crystal	space group	system	theory	remark	result	experiment
C₂Sc₂W	C2/c, monoclinic	-	DFT-r2SCAN	-	calculated bandgap energy 0.00 eV	-
C₄Mn₂V₃	P3̄m1, trigonal	double counting: fixed, bands: r2scan, kelvin: 600	r2SCAN+DMFT at 600 K with a fixed double counting, paramagnetic	-	energy gap from paramagnetic DMFT 0.0 eV; largest long-lived local moment along one axis in paramagnetic DMFT 1.14 μ_B; highest DMFT-calculated instantaneous local moment along the quantization axis 2.24 μ_B	-
Co₃NbP₂	Ama2, orthorhombic	-	r2SCAN+rVV10	-	mass per unit volume 7.88 g/cc; energy relative to competing phases -4 meV per atom; crystal binding energy relative to isolated atoms 5.51 eV atom⁻¹; DOS at the Fermi level 0.24 per eV per atom	-
CuMn₄SbTe₃	Cm, monoclinic	-	r2SCAN+rVV10	-	magnetic moment 0.00 μB per atom	-
grattarolaite (Fe₃O₇P)	R3m, rhombohedral	-	r2SCAN+U	-	max. atomic moment 3.85 μ_B; volume magnetization μ0M 0.00 T; energy change from FM to the most stable non-FM ordering -171 meV per magnetic atom	ordered moment 4.3 μB (rhombohedral, non-centrosymmetric, powder, for Fe)
Au5Ge3F	P1	-	DFT-PBEsol	-	mean atomic volume 18.7 A^3/atom	-
Cu₂Pd₃Te₄	P2₁/c, monoclinic	-	r2SCAN+rVV10	-	calculated bandgap energy 0.00 eV	-
Fe₂O₅V	Cmc2₁, orthorhombic	-	a test of r2SCAN+U's magnetic order (no splitting calculated)	not an altermagnet	HSE06 mean altermagnetic band splitting 0.000 eV	-
MnGaF3	R3m	-	DFT-HSE06	-	mean atomic volume 15.3 A^3/atom	-
Cu₂F₆Fe	Cmcm, orthorhombic	-	r2SCAN+U	-	calculated bandgap energy 0.32 eV	-
Ag₂O₃Ti	Cmc2₁, orthorhombic	-	DFT-r2SCAN	-	r2SCAN electronic dielectric constant 4.93	-
Ge₅OSe₄	C2, monoclinic	-	r2SCAN+rVV10	-	mass per unit volume 5.16 g/cc; energy relative to competing phases 59 meV per atom; crystal binding energy relative to isolated atoms 3.82 eV atom⁻¹	-
Na₂O₃Te	P2₁/c, monoclinic	-	DFT-HSE06	-	magnetic moment 0.00 μB per atom	-
Cu₆Y₅	Cmmm, orthorhombic	-	DFT-r2SCAN	-	formation energy -0.23 eV atom⁻¹	-
calcite-type BFeO₃	-	transition: Néel	HSE06 fit to orders	-	mean-field T_N from exchange constants fitted to magnetic orderings in HSE06 371 K; Weiss temperature θ from exchange constants fitted to HSE06 spin-configuration energies -405 K; magnon bandwidth W from a fit to HSE06 energies of magnetic configurations 39 meV; spin-wave velocity vsw from exchange constants fitted to magnetic orders in HSE06 14.3 km s⁻¹	-
Fr₂SbTl	Fm3̄m, cubic	-	DFT-r2SCAN	-	calculated bandgap energy 0.27 eV	-